First-principles data

orthorhombic Cu3Au4Pt [Pmmm] / r2SCAN / atomic volume: 15 Å3/atom
monoclinic Cu2GeSe3 [Cc] / r2SCAN / formation energy from the elements: -0.3 eV/atom [measured: formation enthalpy -170 kJ/mol (at 298 K, by electromotive force measurements)]
monoclinic BiCaSe2Br [C2/m] / r2SCAN / distance from selenium to the closest atom in its first coordination shell: 2.721 Å / maximum first-shell Se–neighbour separation r_max: 3.172 Å
Na2NiH4 [I4/mmm] / optB86b-vdW / calculated band-gap energy: 0.0 eV
tetragonal HfCdCu2Se4 [I-42m] / HSE06 / unit-cell edge length a: 5.881 Å / unit-cell parameter c: 11.45 Å / density: 6.154 g/cm^3 / mean nearest-neighbour distance: 2.496 Å / distance from selenium to the closest atom in its first coordination shell: 2.465 Å / maximum first-shell Se–neighbour separation r_max: 2.658 Å
YAgO2 [R-3m] / LDA (remark: without LO-TO splitting) / highest optical phonon frequency at Γ: 628 1/cm
orthorhombic Pb2SeTe [Imma] / HSE06 / unit-cell edge length a: 8.977 Å / b: 12.69 Å / unit-cell parameter c: 8.978 Å / density: 8.062 g/cm^3 / mean nearest-neighbour distance: 3.140 Å
rhombohedral Sc2CO [R-3m] / MACE-MPA-0 (machine-learned potential) / formation energy from the elements: -1.8 eV/atom
NiAu2 [C2/m], at 8 GPa / PBEsol / atomic volume: 14 Å3/atom
triclinic Al2La2SrGe4 [P1], Cm site ordering / optPBE-vdW / mean density of states in a window of roughly ±0.4 eV centred on E_F: 0.484 states/eV per atom
orthorhombic PbCo3 [Cmcm] / SOGGA11 / mean density of states in a window of roughly ±0.2 eV centred on E_F: 1.200 states/eV per atom / spin polarization near the Fermi level: -42.29 % / highest spin moment of any atom: 1.597 Bohr magnetons
orthorhombic Mg2STe [Pmc2_1] / PBEsol / modulus of rigidity (Hill average): 13.45 GPa / Hill-averaged Young's modulus: 36.73 GPa / ν_VRH: 0.365 / longitudinal acoustic velocity (polycrystalline average): 4.479 km/s / v_t (polycrystal): 2.066 km/s
rhombohedral Sc2SbS [R-3m] / HSE06 / mean density of states in a window of roughly ±0.2 eV centred on E_F: 0.368 states/eV per atom / ⟨v_F⟩: 5.854 10⁵ m/s
tetragonal Fe5Nb4Sc [P4/mmm], uniaxial strain ∥ [100]: +2.4%, transverse dimensions constant / r2SCAN / net spin moment: 0.4 μB per atom
tetragonal SnSc2MgO [P4/mmm] / MACE-MPA-0 (machine-learned potential) / formation energy from the elements: -1.1 eV/atom
tetragonal OsBa2As2 [I4/mmm] / MACE-MPA-0 (machine-learned potential) / C11: 40.59 GPa / C12: 37.17 GPa / C13: 4.85 GPa / C33: 88.43 GPa / C44: -3.55 GPa
tetragonal Hf4Ba5Se13 [I4/mmm], same cell size and shape as Ba5Hf4S13 / HSE06 / calculated E_g^dir: 0.665 eV
rhombohedral SnAl2I6 [R3] / SCAN+rVV10 / harmonic mean of the directional hole effective masses: 0.985 mₑ
tetragonal Ge2Si [I4/mmm], initial space group I4/mmm / r2SCAN / mean density of states in a window of roughly ±0.2 eV centred on E_F: 0.401 states/eV per atom / ⟨v_F⟩: 12.48 10⁵ m/s
trigonal GeBi2Sb2S7 [P-3m1] / r2SCAN+rVV10 / calculated E_g^dir: 0.694 eV
tetragonal Al3Cr4Hf [P4/mmm] / r2SCAN / C13: 87.10 GPa / C33: 217.8 GPa / C44: 125.6 GPa / highest spin moment of any atom: 2.886 Bohr magnetons / ν_VRH: 0.200 / longitudinal acoustic velocity (polycrystalline average): 6.228 km/s
tetragonal Ga2In [I4/mmm], (001)-plane biaxial strain: +2% / BEEF-vdW / mean density of states in a window of roughly ±0.2 eV centred on E_F: 0.447 states/eV per atom / ⟨v_F⟩: 12.34 10⁵ m/s
Sr3LiPd3 [Cmcm], +3.6% shear strain between [010] and [100] / r2SCAN / mean density of states in a window of roughly ±0.4 eV centred on E_F: 0.405 states/eV per atom / elastic strain energy: 2.315 meV/atom / shear stress: 0.813 GPa
rhombohedral PbSiC2 [R3m] / HSE06 (remark: doubtful: it includes the strain energy of another functional's geometry) / formation energy from the elements: 1.0 eV/atom
trigonal In2CuPdNi2 [P3m1] / vdW-DF2 (remark: doubtful: it includes the strain energy of another functional's geometry) / formation energy from the elements: 0.1 eV/atom
Cs2AuSb [Cmcm] / r2SCAN / bulk modulus B: 14 GPa
Au2MoO4 [Fd-3m] / PET-OMAD-S (machine-learned potential) (remark: without LO-TO splitting) / highest optical phonon frequency at Γ: 808 1/cm
Nb5CN4 [R-3m], at 10 GPa / PBEsol / mean density of states in a window of roughly ±0.2 eV centred on E_F: 0.419 states/eV per atom
hexagonal Ag2Nb [P6/mmm], shear strain of +3.38% between the [0001] and [1-100] directions / HSE06 / calculated band-gap energy: 0.0 eV
AuAl [Cmcm] / r2SCAN / unit-cell edge length a: 3.194 Å / b: 10.30 Å / unit-cell parameter c: 4.094 Å / density: 11.05 g/cm^3 / mean nearest-neighbour distance: 2.565 Å [measured: AuAl (monoclinic B31, P21/m): density 10.7 g/cm³]
Sr2Rh4NiP3 [P-4m2] / vdW-DF2 / mean density of states in a window of roughly ±0.2 eV centred on E_F: 0.751 states/eV per atom / spin polarization near the Fermi level: 0.20 % / highest spin moment of any atom: 0.123 Bohr magnetons
tetragonal CdSiP2 [I-42d] / RS-DDH / calculated band-gap energy: 1.9 eV [measured: band gap 2.2 eV]